DFT results

Compound & Space group & Case & Functional & Remark & Result & experimental value \\
\hline
wurtzite CdSe & - & - & HSE06+D3 & - & lattice constant a 4.282 Å; c-axis length 6.994 Å & a = 6.05 Å \\
cubic SiB6 & - & - & vdW-DF-cx & - & enthalpy of formation 0.46 eV atom⁻¹ & SiB6 (phase not stated): formation enthalpy = -117 kJ/mol \\
CsLu7S11 & No. 64 & - & DFT-PBEsol & - & enthalpy of formation -2.04 eV atom⁻¹ & - \\
CaGeO3 perovskite & Pnma & - & MS2 & - & C33 330 GPa; C44 128 GPa; C66 143 GPa & - \\
vacancy-ordered double perovskite Cs2SnI6 & - & - & DFT-r2SCAN & - & cohesive energy per atom 2.42 eV atom⁻¹ & - \\
Heusler Rh2CuSn & No. 225 & - & r2SCAN+rVV10 & - & cohesive energy per atom 5.20 eV atom⁻¹ & - \\
Ba2YTaO6 & Fm-3m & - & r2SCAN+rVV10 & - & enthalpy of formation -3.54 eV atom⁻¹ & - \\
CsTa3O6(SeO3)2 & P-3m1 & - & revTPSS & - & enthalpy of formation -2.11 eV atom⁻¹ & - \\
Hf3Si2 & No. 127 & - & MACE-MPA-0 (a learned potential that was trained on PBE), at its own relaxed structure and not DFT's & - & volume 17.9 Å^3/atom & - \\
CsH2PO4 & P21/m & - & optB88-vdW, Reuss's bound, as under hydrostatic pressure & - & bulk modulus B 24 GPa & - \\
beta-SeCl4 & - & - & B3LYP & it relaxed far from the starting structure & calculated lowest direct bandgap 4.63 eV & - \\
MnNi & No. 123 & - & rVV10 & - & spin moment per Mn atom 2.94 μB; spin moment per Ni atom 0.00 μB & MnNi (tetragonal, P4/mmm): ordered moment = 4 μB (for Mn, 0 K) \\
CsCl-type CsI & No. 221 & - & B3LYP & - & calculated bandgap 4.85 eV & band gap = 6.2 eV \\
eulytine (Bi4Si3O12) & - & - & HSEsol & - & electronic dielectric constant 3.77 & - \\
seligmannite (PbCuAsS3) & - & with r2SCAN cell and atomic positions & LAK & - & calculated lowest direct bandgap 1.20 eV & band gap = 1.33 eV (295 K) \\
3C-AlN & - & - & DFT-r2SCAN & - & enthalpy of formation -1.61 eV atom⁻¹ & AlN (P63mc): formation enthalpy = -318 kJ/mol (298.15 K) \\
α-Cr2O3 & - & - & DFT-HSE06 & - & ω_max(Γ) with LO-TO splitting 754 cm^-1 & - \\
layered LiCoO2 & - & - & BLYP & - & ω_max(Γ) with LO-TO splitting 601 cm^-1 & - \\
Ba3InS4Cl & I4/mcm & on the r2SCAN+rVV10 structure & G0W0 from r2SCAN & - & calculated bandgap 4.52 eV & - \\
V6O13 & No. 12 & - & BLYP & - & magnetic moment per atom 0.21 Bohr magnetons per atom & - \\
AlTi4N3 & P63/mmc & - & SCAN & - & bulk modulus B 214 GPa & bulk modulus = 216 GPa (powder, synchrotron X-ray diffraction in a diamond anvil cell to 55 GPa) \\
calcite-type GaBO3 & - & with r2SCAN cell and atomic positions & QSGW with the vertex & - & calculated bandgap 8.09 eV & - \\
CsCl-type TlBr & Pm-3m & - & OFR2 & - & G (polycrystalline average) 11.1 GPa; orientation-averaged Young's modulus 29.4 GPa; Poisson coefficient ν in the isotropic approximation 0.321; C11 44.8 GPa; C12 18.8 GPa; C13 18.8 GPa & shear modulus = 8.8 GPa, Young's modulus = 23 GPa, Poisson's ratio = 0.323 (CsCl type, single crystal, 298 K, Hill average of single-crystal constants, ultrasonic pulse), C11 = 37.6 GPa (cubic, single crystal, 298 K), C12 = 14.98 GPa (single crystal, 300 K) \\
Tl3AsSe3 & R3m & - & DFT-HSE06 & - & calculated bandgap 1.43 eV & band gap = 1.3 eV \\
AlBr3 & No. 14 & - & rev-vdW-DF2 & - & enthalpy of formation -1.09 eV atom⁻¹ & formation enthalpy = -527.2 kJ/mol (298.15 K, evaluated thermochemical table) \\
AgBiP2S6 & No. 2 & - & BLYP & it relaxed far from the starting structure & lattice constant a 6.983 Å; lattice parameter b 12.774 Å; c-axis length 13.871 Å; lattice angle α 127.29 deg; lattice parameter β 86.73 deg; unit cell angle ∠(a, b) 96.01 deg & a = 6.383, b = 7.144, c = 9.537 Å (single crystal, 298 K, single-crystal X-ray diffraction, on the paper's own axes) \\
YNiSi3 & No. 65 & - & DFT-HSE06 & - & enthalpy of formation -0.73 eV atom⁻¹ & - \\
GdSi & Pnma & - & rVV10 & - & enthalpy of formation -0.72 eV atom⁻¹ & - \\
monoclinic WO2 & - & - & B3LYP & - & magnetic moment per atom 0.00 Bohr magnetons per atom & - \\
Li3Al2 & R-3m & - & optB86b-vdW & - & lattice constant a 4.454 Å; c-axis length 14.030 Å & a = 4.482, c = 14.18 Å (powder X-ray diffraction) \\
B2 LuIr & Pm-3m & - & r2SCANh & - & lattice constant a 3.335 Å & a = 3.332 Å (diffraction) \\
SrCu2O2 & No. 141 & - & HSE06+D3 & - & calculated bandgap 3.01 eV & band gap = 3.3 eV (tetragonal, direct) \\